First-principles data

crystal, symmetry, system, method, calculated band gap [eV], experiment
potassium yttrium oxide KYO2, "R-3m, no. 166", -, r2SCAN meta-GGA, 4.6, -
Ba2Cl2O2Pd, "I4/mmm, no. 139", -, HSE06 hybrid DFT, 0.6, -
La2RuTl intermetallic, "Pmmn, no. 59", no spin, r²SCAN+rVV10, 0.0, -
MoSi2-type PdZr2, "I4/mmm, no. 139", -, r²SCAN+rVV10, 0.0, -
FNSr4Te2, "P4mm, no. 99", -, HSE06 hybrid DFT, 1.2, -
LiMg6Zn2ScO10, C2/m, -, HSE06 hybrid DFT, 5.6, -
B2MgO6Pb, "R-3, no. 148", -, DD-r²SCANH with spin-orbit coupling, 4.8, -
Ag2HgI4, I-4, -, HSE06 hybrid DFT, 2.2, "Ag2HgI4 (I-4): band gap = 2.45 eV (nanostructure, diffuse reflectance)"
AgP12Sb3, "Pnma, no. 62", -, r2SCAN meta-GGA, 0.4, -
K2BaTe2, Pnma, -, r²SCAN+rVV10, 2.2, -
O2ScTeY, "I4mm, no. 107", -, HSE06 hybrid DFT, 1.1, -
K2TaF7, P21/c, -, HSE06 hybrid DFT, 8.0, -
Sc2Sb, P4/nmm, -, DFT (PBE), 0.0, -
Rb2Te2S, Cc, -, r²SCAN+rVV10, 1.0, -
barium yttrium indium telluride BaYInTe4, "Pnma, no. 62", -, r²SCAN+rVV10, 0.8, -
Ga2Al2SeS5, Pmc21, -, optB86b-vdW, 2.2, -
potassium lithium aluminum chloride K2LiAlCl6, "P-3m1, no. 164", -, evGW0, 8.3, -
barium strontium oxide BaSrO2, "R-3m, no. 166", -, r2SCAN meta-GGA, 3.0, -
spinel Al2S4Zn, -, start: r²SCAN, GW (G0W0@r²SCAN), 4.0, "band gap = 3.5 eV (single crystal, 300 K, optical absorption edge)"
BaCu2 intermetallic, "P6/mmm, no. 191", -, r2SCAN meta-GGA, 0.0, -
AuBr, P42/ncm, -, HSE06 hybrid DFT, 2.5, -
Mg2GeSe4, I-4, -, HSE06+D3, 2.7, "Mg2GeSe4 (orthorhombic, Pnma): band gap = 2.02 eV (single crystal)"
GdBi2AuO6, P2/m, -, r2SCAN meta-GGA, 1.3, -
BBr2Pt2Sr2, "I4/mmm, no. 139", -, r2SCAN meta-GGA, 0.0, -
yttrium thorium nitride YThN2, "R-3m, no. 166", -, r2SCAN meta-GGA, 0.0, -
yttrium titanium tin oxide Y2TiSnO7, "Imma, no. 74", -, r2SCAN meta-GGA, 3.4, -
AlCsO4Si, "P6_3, no. 173", -, HSE06 hybrid DFT, 6.5, -
GeTeTh, "I4/mmm, no. 139", -, HSE06 hybrid DFT, 0.0, -
lutetium indium sulfide LuInS3, "Cmc2_1, no. 36", -, r2SCAN meta-GGA, 2.4, -
B2O5Si, "C2, no. 5", -, r2SCAN meta-GGA, 6.6, -
As4BrO6Rb, "P6/mmm, no. 191", -, HSE06 hybrid DFT, 4.2, -
TlAsSe2, P1, -, HSE06 hybrid DFT, 1.9, -